RbNaLi2S2 [P4mm, no. 99] / PET-OMat-S (machine-learned potential) / volume: 22.4 Å³ per atom
Cr3N [P-6m2] / DFT-r2SCAN (remark: doubtful) / volume: 10.4 Å³ per atom
Ag2VPO6 [C2/m, no. 12], external pressure of 8 GPa / DFT-r2SCAN / volume: 11.2 Å³ per atom; vs experimental value: Ag2VPO6 (C2/m) at ambient pressure: volume = 12.33 Å³/atom (diffraction)
InAl2GaAsBi3 [Pm, no. 6], external pressure of 2 GPa / DFT (LDA) / volume: 28.7 Å³ per atom
LiAu2SbS4 [I-4, no. 82] / DFT (LDA) / volume: 21.9 Å³ per atom
NbAl3 [P63/mmc] / DFT-r2SCAN / volume: 15.8 Å³ per atom
HfZrSiP [R3m, no. 160] / DFT-PBEsol / volume: 18.4 Å³ per atom
NiIn2 [Fm-3m, no. 225] / OFR2 / volume: 19.2 Å³ per atom